According to PBE+D3, rhombohedral cadmium chloride (R-3m, #166) (under biaxial strain of -1% in the (0001) plane) has an energy relative to the unstrained structure of 1.106 meV/atom and an average in-plane stress (tensile positive) of -0.705 GPa.

At the PBEsol level, tetragonal Ni6S2Si (I4mm, #107) shows a cell volume per atom of 11.8 Å3/atom.

According to LDA, wurtzite copper(I) chloride (P6_3mc, #186) (under biaxial strain of +1.5% in the (0001) plane) (remark: without LO-TO splitting) has a highest Γ-point phonon frequency of 282 cm^-1. Experimentally, unstrained CuCl (F-43m) has a highest zone-centre phonon of 173 cm⁻¹ (single crystal, 80 K, Raman).

According to PBE, rhombohedral BiKLi6O6 (R-3m, #166) (+1% [1-100] uniaxial strain) has a total (electronic + ionic) dielectric constant of 10.9.